[DFT (PBEsol)] TiCrSi2C4 (P3m1): formation energy per atom = 0.0 eV/atom
[PET-OMAD-S (machine-learned potential)] ordered ZnS0.25Se0.5Te0.25 (C2/m): formation energy per atom = -0.4 eV/atom
[hybrid DFT (HSE06)] La2Al2O2Se3S (Pmc21): formation energy per atom = -2.3 eV/atom
[hybrid DFT (HSE06)] LiTaTi2 (P4/mmm) (remark: doubtful: it includes the strain energy of another functional's geometry): formation energy per atom = 0.3 eV/atom
[PET-OMAD-S (machine-learned potential)] IrLiRb2I6 (P-3m1): formation energy per atom = -1.0 eV/atom
[revTPSS] NbTa2N3 (Ima2) (remark: doubtful: it includes the strain energy of another functional's geometry): formation energy per atom = -1.1 eV/atom
[optB88-vdW] ordered CuScS0.5Te1.5 (C2): formation energy per atom = -0.9 eV/atom
[BEEF-vdW] SrLiSF (P4/nmm): formation energy per atom = -2.6 eV/atom
[MACE-MPA-0 (machine-learned potential)] AgPd3Hf2 (P4mm): formation energy per atom = -0.7 eV/atom
[PET-MAD-S 1.6 (machine-learned potential)] HgCu2SiSe2Te2 (Fmm2): formation energy per atom = -0.2 eV/atom
[hybrid DFT (HSE06)] Au2In3Sb (R3m) (remark: doubtful: it includes the strain energy of another functional's geometry): formation energy per atom = -0.2 eV/atom
[PET-OMat-S (machine-learned potential)] NiZrGe (P4/nmm): formation energy per atom = -0.7 eV/atom
[PET-MAD-S 1.6 (machine-learned potential)] ordered K1.5Na0.5N2F (Cm): formation energy per atom = -1.3 eV/atom
[hybrid DFT (HSE06)] Sc2Ba2P2C (I4/mmm) (remark: doubtful: it includes the strain energy of another functional's geometry): formation energy per atom = -1.1 eV/atom
[hybrid DFT (HSE06)] Cu4AgHf (F-43m): formation energy per atom = -0.1 eV/atom
[PET-OMAD-S (machine-learned potential)] ordered Zr0.5Ti0.5ZnSi2 (P4mm): formation energy per atom = -0.5 eV/atom
[DFT (r2SCAN)] Ta2W2C3 (C2/m): formation energy per atom = -0.4 eV/atom
[hybrid DFT (HSE06)] ZnCdMgSe3 (Cm): formation energy per atom = -1.0 eV/atom
[DFT (r2SCAN)] Cs4ZnSb2 (R-3m): formation energy per atom = -0.6 eV/atom
[optB86b-vdW] Mo2TaSiC4 (P3m1): formation energy per atom = 0.1 eV/atom
[PET-MAD-S 1.6 (machine-learned potential)] BiHgBaNa (F-43m): formation energy per atom = -0.7 eV/atom
[vdW-DF] Pd2Nb (I4/mmm): formation energy per atom = -0.3 eV/atom
[r²SCAN+SOC] Pd3Zr (I4/mmm): formation energy per atom = -0.8 eV/atom [lab value: Pd3Zr (P63/mmc): formation enthalpy -338 kJ/mol]
[hybrid DFT (HSE06)] TiGeSi (C2/m) (remark: doubtful: it includes the strain energy of another functional's geometry): formation energy per atom = -0.3 eV/atom
[OFR2] SnPdCa2 (P4/mmm): formation energy per atom = -0.6 eV/atom
[vdW-DF-cx] Rh2Mg2P (P4/mbm) (remark: doubtful: it includes the strain energy of another functional's geometry): formation energy per atom = -0.6 eV/atom
[DFT (r2SCAN)] PtTaHfSe6 (P3m1) (remark: doubtful: it includes the strain energy of another functional's geometry): formation energy per atom = -0.9 eV/atom
[DFT (PBEsol)] RhPdTi2La (I4mm): formation energy per atom = -0.5 eV/atom
[PET-OMAD-S (machine-learned potential)] AgPtTi6 (Pm-3): formation energy per atom = -0.3 eV/atom
[N12] FePTe (P21/c): formation energy per atom = -0.5 eV/atom
[hybrid DFT (HSE06)] ordered Sr1.75Ca0.25N (R3m): formation energy per atom = -0.5 eV/atom
[hybrid DFT (HSE06)] Al2InNi3 (P4/mmm): formation energy per atom = -0.5 eV/atom